Relaxed structures from a DFT study of interstitial Ag in SrBi2Ta2O9 (Cmc21)

They can include metastable forms and reference structures, such as a clean host or a free molecule. Learned potentials proposed many of the starting structures, and made any amorphous part.

A periodic cell (AgBi36O162Sr18Ta36, charge +3), relaxed in r2SCAN:
253
Lattice="12.5713 8.3291 0 12.5713 -8.3291 0 0 0 -16.6749" pbc="T T T"
Bi 17.604 -1.22 -16.352
Bi 7.529 4.267 -16.38
Bi 7.515 -1.22 -16.319
Bi 5.012 1.554 -16.349
Bi 20.132 1.585 -16.33
Bi 17.589 4.339 -16.329
O 10.436 -2.714 -15.494
O 14.676 -2.706 -15.528
O 2.165 0.089 -15.526
O 23.027 0.057 -15.5
O 10.473 2.831 -15.506
O 14.69 2.872 -15.542
O 10.874 -5.512 -15.406
O 14.256 -5.497 -15.403
O 10.853 0.038 -15.411
O 14.271 0.061 -15.399
O 10.893 5.594 -15.407
O 14.247 5.619 -15.398
O 18.878 -2.703 -15.174
O 6.298 -2.709 -15.107
O 6.239 0.08 -15.109
O 18.898 0.05 -15.133
O 6.286 2.838 -15.125
O 18.828 2.842 -15.111
O 8.633 4.55 -14.161
O 12.586 -7.188 -14.091
O 12.56 -1.607 -14.075
Ta 14.659 -1.381 -14.064
O 8.597 -0.999 -14.097
O 16.514 -1.003 -14.072
O 21.188 1.774 -14.141
O 3.924 1.885 -14.053
O 12.571 3.91 -14.075
Ta 14.671 4.221 -14.055
O 16.521 4.562 -14.125
Ta 10.453 -6.925 -14.015
Ta 14.647 -6.944 -14.031
Sr 12.542 -4.145 -14.016
Ta 10.442 -1.371 -14.021
Sr 12.544 1.39 -14.036
Ta 10.491 4.17 -14.019
Sr 12.555 6.955 -13.99
Bi 20.236 -1.625 -13.812
Bi 7.515 -4.301 -13.572
Bi 7.498 1.208 -13.574
Bi 17.662 1.21 -13.563
Bi 17.547 -4.415 -13.525
Bi 5 -1.564 -13.53
O 14.706 2.69 -12.793
O 10.459 -2.821 -12.715
O 14.69 -2.838 -12.726
O 2.134 -0.076 -12.748
O 23.047 -0.057 -12.721
O 10.459 2.71 -12.721
O 10.845 -5.592 -12.628
O 14.208 -5.614 -12.628
O 14.311 -0.096 -12.596
O 10.841 -0.022 -12.624
O 10.873 5.509 -12.635
O 14.281 5.489 -12.622
O 18.966 -2.77 -12.378
O 19.107 -0.002 -12.44
O 6.304 -2.837 -12.328
O 6.241 -0.072 -12.326
O 6.292 2.701 -12.328
O 18.842 2.727 -12.341
O 16.485 -4.543 -11.386
O 8.606 -4.485 -11.304
Ta 14.615 -4.253 -11.266
O 12.553 -3.924 -11.314
O 3.957 -1.775 -11.347
O 21.245 -1.827 -11.301
O 16.485 0.984 -11.348
O 8.571 1.084 -11.276
Ta 14.573 1.506 -11.289
O 12.607 1.629 -11.305
O 12.596 7.167 -11.306
Sr 12.535 -6.976 -11.213
Ta 10.473 -4.168 -11.23
Sr 12.505 -1.407 -11.247
Ta 10.404 1.369 -11.237
Sr 12.543 4.204 -11.213
Ta 10.476 6.927 -11.23
Ta 14.678 6.931 -11.229
Ag 18.942 -1.323 -10.964
Bi 16.196 -1.172 -10.946
Bi 7.481 -1.241 -10.777
Bi 20.223 1.704 -10.771
Bi 17.595 4.333 -10.754
Bi 5.017 1.534 -10.735
Bi 7.658 4.144 -10.695
O 14.659 -2.702 -9.998
O 14.354 -0.035 -9.958
O 2.123 0.084 -9.963
O 10.509 2.844 -9.97
O 14.692 2.866 -9.966
O 10.863 -5.504 -9.851
O 10.485 -2.698 -9.938
O 23.036 0.077 -9.949
O 14.251 -5.501 -9.834
O 10.86 0.048 -9.845
O 10.896 5.604 -9.832
O 14.29 5.607 -9.833
O 18.959 -2.753 -9.599
O 6.287 -2.689 -9.56
O 19.106 0.076 -9.552
O 18.847 2.863 -9.561
O 6.232 0.061 -9.541
O 6.314 2.826 -9.541
O 16.445 -1.049 -8.757
O 3.94 1.792 -8.55
O 8.638 4.417 -8.596
O 12.572 -7.182 -8.517
O 12.606 -1.626 -8.542
O 8.589 -1.04 -8.506
O 21.208 1.827 -8.545
O 12.587 3.92 -8.533
Ta 10.513 4.168 -8.451
O 16.534 4.528 -8.545
Ta 10.468 -6.934 -8.445
Ta 14.662 -6.939 -8.439
Sr 12.537 -4.184 -8.422
Ta 10.414 -1.369 -8.447
Sr 12.558 1.407 -8.426
Ta 14.684 4.196 -8.429
Sr 12.572 6.952 -8.426
Ta 14.554 -1.414 -8.349
Bi 7.537 -4.34 -7.957
Bi 5.022 -1.57 -7.965
Bi 7.521 1.204 -7.957
Bi 17.662 1.169 -8.01
Bi 17.561 -4.372 -7.921
Bi 20.184 -1.593 -7.877
O 14.716 -2.888 -7.187
O 10.484 -2.845 -7.174
O 2.117 -0.09 -7.181
O 23.001 -0.078 -7.173
O 10.518 2.686 -7.181
O 14.669 2.686 -7.198
O 10.883 -5.604 -7.056
O 14.259 -5.616 -7.052
O 10.894 -0.059 -7.07
O 14.267 -0.058 -7.06
O 10.851 5.494 -7.064
O 14.274 5.495 -7.048
O 6.292 -2.87 -6.757
O 18.852 -2.908 -6.777
O 6.252 -0.101 -6.756
O 18.891 -0.14 -6.792
O 6.279 2.653 -6.761
O 18.832 2.659 -6.792
O 16.528 0.992 -5.858
O 16.512 -4.56 -5.809
O 8.619 -4.545 -5.776
O 21.193 -1.784 -5.753
O 8.625 1.012 -5.792
O 12.558 7.177 -5.753
Ta 10.466 -4.183 -5.671
O 12.586 -3.914 -5.747
O 3.946 -1.774 -5.745
Ta 10.469 1.371 -5.675
Ta 14.69 1.4 -5.659
O 12.596 1.611 -5.722
Ta 10.483 6.927 -5.658
Ta 14.676 6.928 -5.658
Sr 12.56 -6.961 -5.642
Ta 14.651 -4.206 -5.641
Sr 12.537 -1.391 -5.59
Sr 12.566 4.146 -5.642
Bi 7.526 -1.237 -5.196
Bi 17.597 -1.228 -5.169
Bi 5.019 1.524 -5.183
Bi 20.116 1.563 -5.179
Bi 7.537 4.299 -5.172
Bi 17.589 4.33 -5.191
O 10.457 -2.705 -4.392
O 14.693 -2.698 -4.413
O 2.106 0.087 -4.405
O 23.028 0.071 -4.392
O 10.456 2.85 -4.405
O 14.733 2.873 -4.417
O 10.876 -5.501 -4.285
O 14.266 -5.503 -4.264
O 10.853 0.048 -4.281
O 14.31 0.058 -4.283
O 10.873 5.598 -4.28
O 14.258 5.611 -4.273
O 6.297 -2.699 -3.988
O 18.845 -2.695 -3.997
O 6.264 0.075 -3.989
O 18.869 0.087 -3.999
O 6.282 2.851 -3.989
O 18.839 2.867 -3.998
O 12.566 -7.19 -2.955
O 12.571 -1.619 -2.966
O 8.602 -1.009 -2.978
O 16.536 -1.032 -2.989
O 3.939 1.775 -2.973
O 21.188 1.772 -3.011
O 12.578 3.907 -2.969
O 8.617 4.531 -2.989
O 16.52 4.564 -2.984
Ta 10.464 -6.929 -2.889
Ta 14.665 -6.94 -2.883
Sr 12.553 -4.149 -2.86
Ta 10.448 -1.378 -2.889
Ta 14.68 -1.38 -2.892
Sr 12.571 1.382 -2.872
Ta 10.469 4.169 -2.897
Ta 14.671 4.184 -2.889
Sr 12.56 6.947 -2.865
Bi 7.533 -4.334 -2.426
Bi 17.571 -4.348 -2.428
Bi 5.017 -1.577 -2.421
Bi 20.11 -1.58 -2.424
Bi 7.531 1.195 -2.419
Bi 17.598 1.21 -2.409
O 14.678 -2.869 -1.633
O 10.442 -2.848 -1.608
O 2.13 -0.096 -1.63
O 23.016 -0.072 -1.609
O 10.46 2.702 -1.614
O 14.696 2.684 -1.641
O 10.855 -5.6 -1.506
O 14.25 -5.618 -1.498
O 10.859 -0.051 -1.508
O 14.286 -0.063 -1.502
O 10.871 5.503 -1.51
O 14.264 5.49 -1.494
O 6.303 -2.86 -1.211
O 18.837 -2.887 -1.23
O 6.247 -0.082 -1.203
O 18.863 -0.111 -1.228
O 6.275 2.678 -1.217
O 18.839 2.684 -1.225
O 8.608 -4.565 -0.193
O 16.51 -4.561 -0.226
O 12.555 -3.918 -0.184
O 3.941 -1.805 -0.209
O 21.193 -1.794 -0.176
O 8.605 1.018 -0.21
O 16.527 0.99 -0.206
O 12.577 1.613 -0.184
O 12.582 7.195 -0.186
Sr 12.547 -6.951 -0.098
Ta 10.459 -4.18 -0.113
Ta 14.661 -4.196 -0.128
Sr 12.559 -1.394 -0.113
Ta 10.455 1.369 -0.125
Ta 14.678 1.383 -0.128
Sr 12.559 4.14 -0.11
Ta 10.467 6.918 -0.116
Ta 14.669 6.931 -0.13

A periodic cell (AgBi16O72Sr8Ta16, charge +2, atomic moments summing to 0.9 μB), relaxed in r2SCAN with forces of up to 0.19 eV/Å left:
113
Lattice="0 0 -11.1166 0 11.1055 -5.5583 12.5713 -2.7764 0" pbc="T T T"
O 10.428 8.414 -15.525
O 1.72 8.377 -15.403
O 6.33 8.433 -15.123
O 8.636 4.54 -14.119
O 0.006 6.718 -14.081
O 3.974 7.321 -14.116
Ta 10.491 4.18 -14
Ta 2.13 6.965 -14.007
Sr 0.015 9.72 -13.998
Bi 5.104 9.608 -13.629
Bi 7.543 6.704 -13.526
O 10.457 2.685 -12.74
O 2.093 5.482 -12.733
O 10.45 8.237 -12.747
O 10.885 5.492 -12.617
O 1.739 8.286 -12.618
O 6.245 2.582 -12.425
O 6.338 5.316 -12.393
O 6.308 8.261 -12.367
O 3.758 3.486 -11.593
O 8.648 6.49 -11.352
O 8.592 1.03 -11.269
O 12.568 1.651 -11.287
Ta 1.94 4.14 -11.267
O 3.974 9.428 -11.269
O 0.001 9.946 -11.302
Sr 12.547 -1.432 -11.195
Ta 10.423 1.372 -11.22
Ta 10.491 6.939 -11.228
Sr 0.006 6.961 -11.219
Ta 2.063 9.728 -11.232
Bi 5.092 1.438 -10.871
Bi 7.763 4.393 -10.764
Bi 4.967 7.5 -10.784
Bi 7.614 -1.235 -10.741
Ag 4.838 4.733 -10.415
O 10.479 2.865 -9.971
O 2.217 5.578 -9.962
O 10.424 8.409 -9.976
O 2.118 0.073 -9.942
O 1.719 8.359 -9.868
O 10.883 0.058 -9.847
O 1.679 2.813 -9.84
O 10.895 5.606 -9.843
O 6.169 2.993 -9.718
O 6.438 5.789 -9.665
O 6.318 0.08 -9.549
O 6.323 8.541 -9.536
O 8.656 4.548 -8.571
O 3.964 7.409 -8.575
O 12.554 -1.637 -8.514
O 8.642 -0.946 -8.524
O 0.051 6.686 -8.537
Ta 10.501 -1.377 -8.442
Ta 2.118 1.412 -8.449
O 3.959 1.76 -8.439
Sr 0 4.169 -8.418
Ta 10.509 4.181 -8.447
Ta 2.127 6.954 -8.445
Sr 0.022 9.716 -8.419
Bi 7.629 1.161 -7.94
Bi 7.559 6.761 -7.905
Bi 5.041 9.573 -7.91
Bi 4.927 3.866 -7.692
O 2.086 -0.075 -7.172
O 10.483 2.687 -7.198
O 2.191 5.466 -7.181
O 10.457 8.236 -7.19
O 10.892 -0.052 -7.057
O 1.693 2.736 -7.062
O 10.897 5.489 -7.06
O 1.729 8.274 -7.059
O 6.327 -0.111 -6.774
O 6.278 5.435 -6.755
O 6.313 8.234 -6.758
O 6.334 2.626 -6.718
O 8.635 1.009 -5.81
O 0.017 4.429 -5.75
O 8.628 6.546 -5.802
Sr -0.001 1.375 -5.656
Ta 10.493 1.384 -5.672
O 3.945 3.732 -5.693
Ta 2.06 4.157 -5.652
Ta 10.488 6.929 -5.665
O 12.567 7.168 -5.726
O 3.975 9.377 -5.748
Ta 2.119 9.713 -5.662
Sr 0.015 6.958 -5.632
Bi 7.654 -1.189 -5.155
Bi 5.063 1.443 -5.173
Bi 7.601 4.323 -5.199
Bi 5.044 7.109 -5.18
O 2.061 0.069 -4.389
O 10.476 2.849 -4.403
O 2.117 5.627 -4.394
O 10.87 0.054 -4.297
O 1.667 2.825 -4.284
O 10.86 5.605 -4.283
O 6.348 0.119 -3.979
O 6.343 2.838 -4.025
O 6.295 5.629 -4.026
O 12.537 -1.659 -2.995
O 8.636 -1.004 -3.007
O 3.924 1.74 -3.03
Ta 10.493 -1.383 -2.883
Ta 2.074 1.405 -2.892
Sr 12.53 1.421 -2.9
Bi 5.057 3.934 -2.562
Bi 7.59 1.24 -2.433
O 2.095 -0.071 -1.611
O 10.859 -0.049 -1.493
O 1.552 2.71 -1.539
O 6.34 -0.105 -1.188

A periodic cell (AgBi16O72Sr8Ta16, charge +2, atomic moments summing to 0.9 μB), relaxed in r2SCAN with forces of up to 0.15 eV/Å left:
113
Lattice="0 0 -11.1166 0 11.1055 -5.5583 12.5713 -2.7764 0" pbc="T T T"
O 10.495 8.388 -15.474
O 1.707 8.364 -15.384
O 6.283 8.415 -15.087
O 8.787 4.762 -14.452
Ta 10.661 4.235 -14.094
O 0.009 6.675 -14.016
Ta 2.168 6.965 -13.986
O 3.996 7.307 -14.045
Sr 0.048 9.786 -13.964
Bi 7.507 6.884 -13.68
Bi 5.013 3.925 -13.569
Bi 5.002 9.545 -13.532
Ag 8.183 3.697 -12.754
O 10.259 2.792 -12.727
O 2.11 5.481 -12.722
O 10.442 8.265 -12.694
O 1.723 2.736 -12.601
O 10.848 5.528 -12.628
O 1.709 8.279 -12.62
O 6.562 5.242 -12.504
O 6.228 2.528 -12.419
O 6.269 8.196 -12.344
O 8.609 0.945 -11.311
O 12.504 1.662 -11.333
O 3.964 3.806 -11.299
O 3.944 9.271 -11.289
O 0.03 9.95 -11.297
Sr 12.57 -1.362 -11.201
Ta 10.453 1.374 -11.196
Ta 2.13 4.16 -11.224
Sr 0.013 6.946 -11.203
Ta 10.448 6.926 -11.205
Ta 2.077 9.717 -11.215
O 8.619 6.593 -11.125
Bi 7.56 -1.189 -10.712
Bi 5.043 1.59 -10.733
Bi 4.934 7.213 -10.698
Bi 7.616 4.481 -10.293
O 2.116 0.076 -9.925
O 10.39 2.861 -9.923
O 2.086 5.629 -9.942
O 10.544 8.393 -9.918
O 10.854 0.054 -9.832
O 1.687 2.835 -9.842
O 10.893 5.577 -9.832
O 1.686 8.368 -9.836
O 6.27 0.103 -9.54
O 6.29 2.892 -9.489
O 6.247 8.462 -9.536
O 6.203 5.734 -9.427
O 3.945 7.346 -8.579
O 8.617 -1.024 -8.533
O 0.003 1.177 -8.48
O 3.953 1.807 -8.524
O 12.567 3.9 -8.493
Ta 10.47 -1.382 -8.422
Ta 2.11 1.42 -8.436
Sr 0.012 4.147 -8.412
Ta 10.551 4.179 -8.414
O 8.64 4.593 -8.378
Ta 2.097 6.959 -8.44
Sr 0.018 9.761 -8.435
Bi 7.525 1.206 -7.949
Bi 4.932 3.988 -7.908
Bi 7.508 6.91 -7.884
Bi 4.929 9.562 -7.921
O 2.149 -0.071 -7.162
O 2.134 5.489 -7.161
O 10.489 8.28 -7.152
O 10.863 -0.041 -7.051
O 10.478 2.709 -7.146
O 1.709 8.284 -7.064
O 1.724 2.735 -7.049
O 10.924 5.519 -7.048
O 6.258 -0.118 -6.771
O 6.27 2.686 -6.776
O 6.223 5.512 -6.751
O 6.225 8.241 -6.742
O 3.952 3.788 -5.75
O 8.659 6.59 -5.766
O 3.945 9.337 -5.758
O 0.043 10.011 -5.769
O 8.615 1.013 -5.737
Ta 10.458 1.365 -5.665
O 0.024 4.389 -5.741
Sr 0.07 6.91 -5.685
Ta 10.51 6.961 -5.683
Sr 0.009 1.383 -5.644
Ta 2.085 4.156 -5.645
Ta 2.091 9.722 -5.65
Bi 7.526 4.355 -5.306
Bi 7.502 -1.273 -5.234
Bi 5.016 1.589 -5.192
Bi 4.997 7.093 -5.208
O 2.118 0.071 -4.373
O 10.538 2.828 -4.369
O 2.11 5.633 -4.37
O 10.877 0.036 -4.282
O 1.71 2.823 -4.271
O 11.052 5.623 -4.321
O 6.237 0.063 -4.022
O 6.304 2.922 -4.027
O 6.301 5.706 -4.044
O 8.608 -1.076 -2.991
O 3.959 1.805 -3.005
Ta 10.491 -1.364 -2.893
O 0.023 1.18 -2.912
Ta 2.111 1.404 -2.87
Sr 0.02 4.14 -2.867
Bi 7.534 0.978 -2.482
O 2.18 -0.074 -1.612
O 10.838 -0.012 -1.52
O 6.256 -0.177 -1.203

A periodic cell (AgBi16O72Sr8Ta16, charge +3), relaxed in HSE06:
113
Lattice="0 0 -11.1166 0 11.1055 -5.5583 12.5713 -2.7764 0" pbc="T T T"
O 10.445 8.342 -15.507
O 1.709 8.336 -15.434
O 6.295 8.476 -15.216
O 12.555 3.941 -14.081
O 8.633 4.525 -14.087
O 3.938 7.273 -14.138
Ta 10.486 4.167 -13.998
Ta 2.109 6.945 -14.026
Sr 12.547 6.929 -14.027
Bi 5.159 9.759 -13.738
Bi 5.104 4.068 -13.586
Bi 7.644 6.711 -13.527
O 1.726 2.714 -12.661
O 10.492 2.716 -12.697
O 2.091 5.489 -12.697
O 10.859 5.527 -12.65
O 10.487 8.275 -12.712
O 1.706 8.273 -12.641
O 6.397 8.362 -12.548
O 6.33 5.452 -12.421
O 6.258 2.722 -12.293
O 8.611 6.594 -11.386
O 3.944 9.476 -11.397
O 8.616 1.015 -11.322
Ta 1.924 4.054 -11.342
Sr 12.528 4.187 -11.259
O 0.025 4.427 -11.27
Ta 2.033 9.693 -11.28
O 0.003 9.903 -11.263
Sr 12.527 -1.475 -11.241
Ta 10.439 1.361 -11.226
Ta 10.435 6.925 -11.232
O 3.928 3.894 -11.122
Bi 5.07 7.658 -11.102
Bi 7.411 4.273 -10.758
Bi 7.625 -1.235 -10.737
Bi 5.037 1.571 -10.668
O 2.082 0.028 -9.929
O 10.89 0.013 -9.899
O 1.669 2.752 -9.899
O 10.474 2.798 -9.925
O 2.121 5.501 -9.893
O 10.829 5.559 -9.873
O 1.777 8.334 -9.873
O 10.465 8.364 -9.926
Ag 4.093 5.389 -9.793
O 6.276 8.585 -9.67
O 6.321 0.07 -9.589
O 6.098 5.555 -9.637
O 6.305 2.79 -9.52
O 8.655 -0.996 -8.633
O 0.037 6.674 -8.602
O 3.914 7 -8.616
O 12.546 -1.64 -8.549
Ta 10.495 -1.394 -8.467
Ta 2.06 1.401 -8.454
O 3.927 1.661 -8.531
Ta 10.403 4.177 -8.471
O 8.59 4.488 -8.506
Sr 12.527 6.965 -8.47
Sr 12.541 1.372 -8.443
Ta 1.947 6.983 -8.389
Bi 7.642 1.209 -7.925
Bi 7.482 6.68 -7.889
Bi 5.104 9.594 -7.9
Bi 5.045 3.773 -7.651
O 2.005 -0.059 -7.165
O 10.521 2.726 -7.161
O 10.503 8.288 -7.16
O 10.863 -0.041 -7.106
O 1.694 2.744 -7.103
O 2.038 5.502 -7.121
O 10.902 5.495 -7.119
O 1.703 8.3 -7.085
O 6.359 -0.097 -6.841
O 6.274 8.183 -6.835
O 6.274 5.379 -6.723
O 6.397 2.593 -6.632
O 8.629 6.565 -5.918
O 8.654 1.031 -5.796
O 3.931 9.36 -5.793
Sr 12.544 -1.423 -5.687
Ta 10.502 1.38 -5.685
O 3.917 3.745 -5.724
Ta 2.05 4.139 -5.657
O 0 4.377 -5.723
Ta 10.487 6.908 -5.703
O 12.553 7.129 -5.733
Sr 12.534 4.153 -5.624
Ta 2.099 9.723 -5.649
Bi 7.675 -1.11 -5.137
Bi 5.034 1.485 -5.051
Bi 7.569 4.311 -5.127
Bi 5.025 7.12 -5.14
O 2.081 0.025 -4.397
O 10.482 2.8 -4.36
O 10.872 0.011 -4.336
O 1.681 2.779 -4.309
O 2.072 5.565 -4.349
O 10.81 5.56 -4.328
O 6.371 0.167 -3.984
O 6.288 5.642 -3.996
O 6.268 2.914 -3.949
O 8.66 -0.958 -3
O 0 1.153 -2.974
Ta 2.085 1.325 -2.957
Sr 12.531 1.405 -2.955
O 3.928 1.681 -3.03
Ta 10.497 -1.367 -2.896
Bi 7.56 1.25 -2.34
O 2.053 -0.069 -1.603
O 10.902 -0.015 -1.53
O 6.312 -0.11 -1.24

A periodic cell (AgBi16O72Sr8Ta16, charge +2, net moment 1 μB), relaxed in HSE06:
113
Lattice="0 0 -11.1166 0 11.1055 -5.5583 12.5713 -2.7764 0" pbc="T T T"
O 10.489 8.346 -15.477
O 1.719 8.336 -15.432
O 6.26 8.433 -15.117
O 8.649 4.463 -14.122
O 0.011 6.684 -14.085
O 3.922 7.309 -14.096
Ta 10.49 4.109 -14.046
Ta 2.073 6.936 -13.997
Sr 0.045 9.713 -14.047
Bi 7.487 6.799 -13.516
Bi 4.953 9.457 -13.537
Bi 4.998 4.007 -13.42
O 10.505 2.694 -12.719
O 2.089 5.473 -12.714
O 10.89 5.478 -12.655
O 10.481 8.25 -12.703
O 1.671 2.714 -12.641
O 1.691 8.282 -12.637
O 6.234 8.198 -12.399
O 6.245 2.626 -12.336
O 6.32 5.429 -12.306
O 8.645 1 -11.359
O 3.955 9.337 -11.354
O 12.568 1.6 -11.284
O 3.918 3.749 -11.331
Ta 10.63 6.837 -11.315
O 0.004 9.936 -11.301
Sr 0.019 1.35 -11.185
Ta 10.48 1.378 -11.204
Ta 2.069 4.126 -11.221
O 8.673 6.554 -11.248
Sr 0.041 6.875 -11.213
Ta 2.142 9.684 -11.223
Bi 7.53 -1.229 -10.709
Bi 4.943 1.554 -10.737
Bi 7.528 4.361 -10.677
Bi 5.059 7.077 -10.675
O 2.103 0.018 -9.935
O 10.868 0.006 -9.861
O 1.684 2.783 -9.867
O 10.463 2.8 -9.924
O 10.898 5.531 -9.879
O 2.092 5.575 -9.933
O 1.704 8.343 -9.871
O 10.545 8.294 -9.909
Ag 8.431 8.09 -9.763
O 6.281 0.139 -9.646
O 6.236 2.839 -9.562
O 6.308 8.422 -9.61
O 6.269 5.6 -9.525
O 8.634 -1.059 -8.571
O 3.906 1.783 -8.595
O 3.933 7.282 -8.556
Ta 10.459 -1.393 -8.457
O 0.007 1.128 -8.521
O 8.642 4.466 -8.506
O 0.009 6.683 -8.529
Ta 2.091 6.935 -8.453
Ta 2.067 1.378 -8.445
Sr 0.004 4.155 -8.449
Ta 10.504 4.164 -8.442
Sr 0.017 9.699 -8.437
Bi 7.407 1.387 -8.16
Bi 4.922 3.953 -7.916
Bi 5.078 9.436 -7.932
Bi 7.535 6.535 -7.643
O 2.094 -0.077 -7.155
O 10.529 2.7 -7.158
O 2.081 5.48 -7.156
O 10.868 -0.066 -7.071
O 1.689 2.721 -7.082
O 10.877 5.505 -7.087
O 1.695 8.275 -7.088
O 10.515 8.259 -7.135
O 6.188 -0.005 -6.962
O 6.206 2.65 -6.826
O 6.272 8.135 -6.732
O 6.188 5.345 -6.634
O 8.626 1.083 -5.789
O 3.906 3.779 -5.795
O 3.942 9.326 -5.82
Sr 0.017 1.366 -5.68
Ta 10.509 1.352 -5.7
O 12.568 1.596 -5.728
Ta 2.06 4.145 -5.665
O 8.659 6.514 -5.727
Sr 0.018 6.916 -5.673
Ta 10.53 6.911 -5.652
O 12.57 7.142 -5.721
Ta 2.113 9.681 -5.683
Bi 7.473 -0.757 -5.482
Bi 4.912 1.651 -5.136
Bi 5.001 7.081 -5.119
Bi 7.525 4.263 -5.028
O 2.104 0.028 -4.376
O 10.491 2.799 -4.389
O 2.095 5.58 -4.368
O 10.856 0.011 -4.308
O 1.693 2.784 -4.309
O 10.891 5.552 -4.298
O 6.276 0.228 -4.086
O 6.19 2.936 -3.981
O 6.305 5.692 -3.946
O 12.569 -1.652 -2.995
O 8.683 -1.169 -3.018
O 3.918 1.776 -2.988
Ta 2.095 1.386 -2.887
Sr 0.022 4.171 -2.88
Ta 10.573 -1.359 -2.838
Bi 7.495 1.213 -2.326
O 2.071 -0.07 -1.601
O 10.895 -0.047 -1.514
O 6.306 -0.181 -1.271

A periodic cell (AgBi16O72Sr8Ta16, charge +1), relaxed in HSE06:
113
Lattice="0 0 -11.1166 0 11.1055 -5.5583 12.5713 -2.7764 0" pbc="T T T"
O 10.489 8.372 -15.504
O 1.681 8.346 -15.429
O 6.254 8.438 -15.122
O 8.668 4.495 -14.116
O 0.032 6.651 -14.118
O 3.918 7.323 -14.123
Ta 10.508 4.144 -14.026
Ta 2.065 6.933 -14.001
Sr 0.042 9.729 -14.037
Bi 7.522 6.753 -13.516
Bi 5.005 9.468 -13.489
Bi 4.995 3.995 -13.427
O 10.509 2.699 -12.729
O 2.111 5.473 -12.72
O 10.998 5.477 -12.671
O 10.482 8.248 -12.732
O 1.701 2.718 -12.632
O 1.691 8.27 -12.639
O 6.323 5.385 -12.352
O 6.258 8.158 -12.369
O 6.228 2.63 -12.305
O 8.751 6.363 -11.503
O 8.658 1.007 -11.352
O 3.937 9.348 -11.36
O 3.925 3.753 -11.298
O 0.011 4.386 -11.302
Ta 10.611 6.869 -11.303
O 0.011 9.936 -11.33
Sr 0.011 1.368 -11.208
Ta 10.498 1.366 -11.225
Ta 2.081 4.136 -11.214
Sr 0.032 6.885 -11.2
Ta 2.118 9.69 -11.229
Bi 7.527 -1.242 -10.693
Bi 4.966 1.551 -10.73
Bi 7.5 4.325 -10.725
Bi 5.016 7.106 -10.658
O 10.547 8.356 -9.959
O 2.078 0.036 -9.94
O 10.885 0.021 -9.861
O 1.676 2.797 -9.86
O 10.499 2.811 -9.939
O 2.093 5.593 -9.938
O 10.892 5.565 -9.868
Ag 8.293 7.77 -9.876
O 1.696 8.354 -9.868
O 6.292 0.131 -9.607
O 6.296 5.649 -9.594
O 6.193 8.528 -9.607
O 6.243 2.819 -9.532
O 8.642 -1.044 -8.585
O 3.9 1.791 -8.57
O 3.922 7.302 -8.554
O 12.57 -1.64 -8.525
Ta 10.468 -1.381 -8.456
Ta 10.477 4.164 -8.45
O 8.638 4.463 -8.515
O 0.015 6.695 -8.517
Ta 2.059 1.387 -8.442
Sr 12.566 1.393 -8.444
Ta 2.077 6.941 -8.441
Sr 0.002 9.713 -8.436
Bi 7.427 1.333 -8.1
Bi 5.062 9.48 -7.954
Bi 4.937 3.923 -7.91
Bi 7.541 6.592 -7.596
O 2.091 -0.076 -7.167
O 10.511 2.698 -7.164
O 2.097 5.475 -7.167
O 10.44 8.25 -7.176
O 10.865 -0.056 -7.072
O 1.669 2.721 -7.081
O 10.863 5.506 -7.087
O 1.695 8.283 -7.076
O 6.271 -0.07 -6.883
O 6.214 2.627 -6.806
O 6.214 5.336 -6.655
O 6.261 8.158 -6.738
O 3.903 3.742 -5.816
O 12.548 7.169 -5.756
O 8.635 1.046 -5.731
Sr 0.001 1.366 -5.66
Ta 10.505 1.369 -5.681
Ta 2.061 4.145 -5.664
O 0.007 4.394 -5.741
O 8.644 6.532 -5.712
Sr 0.004 6.92 -5.677
Ta 10.536 6.926 -5.662
O 3.935 9.319 -5.735
Ta 2.12 9.684 -5.669
Bi 7.524 -0.839 -5.332
Bi 4.912 1.615 -5.109
Bi 4.971 7.096 -5.088
Bi 7.503 4.25 -5.038
O 2.084 0.034 -4.386
O 10.499 2.821 -4.392
O 2.134 5.588 -4.387
O 10.901 0.026 -4.315
O 1.687 2.794 -4.306
O 10.9 5.572 -4.304
O 6.278 0.219 -4.032
O 6.176 2.93 -3.982
O 6.28 5.663 -3.961
O 8.684 -0.93 -2.983
O 0.007 1.135 -2.956
O 3.906 1.752 -3.016
Ta 10.492 -1.367 -2.878
Ta 2.066 1.378 -2.879
Sr 0.013 4.149 -2.872
Bi 7.548 1.186 -2.312
O 2.092 -0.08 -1.6
O 10.914 -0.057 -1.514
O 6.32 -0.171 -1.245
